Calculated properties

## HfZrTi₂N₄ (space group Pmmm), +0.8% biaxial strain in the (010) plane
r²SCAN results
volume: 10.9 Å³ per atom

## BAlN₂ (space group P-4m2)
PBE results
volume: 8.2 Å³ per atom

## In₄GaSb₅ (space group Imm2), +1.2% uniaxial strain along [001]
PET-OMAD-S (machine-learned potential) results
volume: 33.4 Å³ per atom

## Ga₂Al₂P₃As (space group Pm)
PET-OMAD-S (machine-learned potential) results
volume: 20.9 Å³ per atom

## Ti₂GeO₆ (space group C222), +2.4% uniaxial strain along [100]
rigid-ion Morse (force field) results
volume: 18.6 Å³ per atom

## cubic Li₃Bi
revPBE+D3(BJ) results
volume: 16.9 Å³ per atom

## Ge₅Si₃ (space group Cm), +3% biaxial strain in the (001) plane
Tersoff (force field) results
volume: 22.5 Å³ per atom

## Sn5C4Ge (space group R3m)
r²SCAN results
volume: 18.4 Å³ per atom

## Ag₂BiPO₆ (space group R3), -2.4% uniaxial strain along [0001]
LDA results
volume: 12.0 Å³ per atom

## TaVO₄ (space group Cmmm), spins alternating (001) planes
PBE results
volume: 11.3 Å³ per atom

## HfMoN (space group Pmn2₁)
PBEsol results
volume: 13.2 Å³ per atom

## AlB₂N₂P (space group Cm), -0.5% biaxial strain in the (001) plane
r2SCAN+D3(BJ) results
volume: 11.1 Å³ per atom

## Ni₃Ag₂CuSn₂ (space group Pmm2), +1% biaxial strain in the (001) plane
r²SCAN results
volume: 14.8 Å³ per atom

## Ge₅Si (space group P3m1)
MACE-MPA-0 (machine-learned potential) results
volume: 22.8 Å³ per atom

## TlGaPAs (space group Pmm2), +2% uniaxial strain along [001]
r2SCAN+D3(BJ) results
volume: 24.9 Å³ per atom

## Ca₃Hf₃Cd₂C₂ (space group P-4m2), -3% biaxial strain in the (001) plane
r²SCAN results
volume: 20.5 Å³ per atom

## cubic PbTiO3 (space group Pm-3m)
BLYP results
volume: 13.0 Å³ per atom
lab value: PbTiO3 (P4mm): volume = 12.67 Å³/atom (158 K, diffraction)

## Sc₂BN₃ (space group P-3m1)
PBEsol results
volume: 9.2 Å³ per atom

## Zr₂Se₃S (space group Cm), +1% biaxial strain in the (100) plane
PET-OMat-S+D3(BJ) (machine-learned potential) results
volume: 24.2 Å³ per atom

## NbPdCo₂Si₄ (space group Pm), at 8 GPa
PET-MAD-S 1.6 (machine-learned potential) results
volume: 12.3 Å³ per atom

## hcp Ag (space group P6₃/mmc), +3% biaxial strain in the (0001) plane
PBEsol results
volume: 17.3 Å³ per atom
lab value: unstrained Ag (P63/mmc): volume = 17.81 Å³/atom (diffraction)

## NaCrO2 (space group C2/m)
PBE results
volume: 10.4 Å³ per atom

## B1 GeC, +1.5% biaxial strain in the (001) plane
GFN1-xTB (tight binding) results
volume: 10.8 Å³ per atom

## Co₂LaTaN₄ (space group I-4m2), at 6 GPa
PET-OMat-S (machine-learned potential) results
volume: 12.5 Å³ per atom

## Ti₂Pt₃Se₁₀ (space group P-3m1)
PBE+D3(BJ) results
volume: 20.6 Å³ per atom

## TaVO₅ (space group P2₁/m)
r²SCAN results
volume: 12.9 Å³ per atom
lab value: TaVO5 (Pnma): volume = 16.19 Å³/atom (diffraction)

## Bi₂O₂Se (space group I4/mmm), +1.6% biaxial strain in the (110) plane
RPBE results
volume: 20.8 Å³ per atom
lab value: unstrained Bi2O2Se (I4/mmm): volume = 18.49 Å³/atom (diffraction)

## BiAlO₃ (space group R3m), +0.75% uniaxial strain along [11-20]
PBE results
volume: 11.5 Å³ per atom

## WMo₃S₆Se₂ (space group Cm)
PET-OMAD-S+D3(BJ) (machine-learned potential) results
volume: 16.9 Å³ per atom

## pilsenite (Bi₄Te₃) (space group R-3m)
LDA results
volume: 33.1 Å³ per atom
lab value: volume = 34.22 Å³/atom (diffraction)

## Ba₂SnTiO₆ (space group P4/mmm), +1% uniaxial strain along [100]
PBEsol results
volume: 13.5 Å³ per atom

## La2NAs (space group P3m1)
BLYP results
volume: 31.2 Å³ per atom